BaZnO2 (space group #63), -1% equibiaxial strain in (001)
functional: PET-OMAD-S (machine-learned potential)
atomic volume: 15.0 Å3/atom
experimental value: unstrained BaZnO2 (P3121): volume = 17.00 Å³/atom (diffraction)

Cd3SnSe4 (space group #121)
functional: r²SCAN
E_f: -0.58 eV per atom

CaNiZnSi2 (space group #119)
functional: PET-OMat-S (machine-learned potential)
lowest optical-branch frequency at the BZ center (negative for an imaginary mode): 116.7 cm^-1

Ba3Fe2PbO9 (space group #164)
functional: PET-OMat-S (machine-learned potential)
remark: not the ground state
c44: 64.47 GPa
isotropic Poisson ratio (VRH): 0.239
polycrystalline longitudinal elastic wave velocity vl: 5.320 km s⁻¹
polycrystalline transverse sound velocity: 3.114 km s⁻¹
θD from elastic constants: 425.1 K

Rb2TiBr6 (space group #87), cell parameters taken from Rb2ZrBr6
functional: r²SCAN
remark: without LO-TO splitting
ω_max(Γ): 251 cm^-1

Ca4Si2Se7S (space group #6)
functional: PBEsol
relative permittivity εr (electronic contribution, averaged over directions): 6.300
static refractive index n(0) averaged over directions: 2.510

TiV2MoN4 (space group #156)
functional: r²SCAN
E_f: -1.16 eV per atom

CoGe (space group #62)
functional: r²SCAN
DOS within ~0.4 eV of EF: 0.742 states/eV per atom
maximum zone-centre vibrational frequency of the computational cell: 303.6 cm^-1

Ta5Zr (space group #65)
functional: PET-OMat-S (machine-learned potential)
K0: 156 GPa

cubic perovskite BaSiO3
functional: SCAN
E_f: -2.81 eV per atom
experimental value: BaSiO3 (orthorhombic, P212121): formation enthalpy = -1608 kJ/mol

CrB-type YGe
functional: PBEsol
lowest optical-branch frequency at the BZ center (negative for an imaginary mode): 108.5 cm^-1

Be4Si3CN8 (space group C2), -1.2% uniaxial strain along [001]
functional: r²SCAN
atomic volume: 8.0 Å3/atom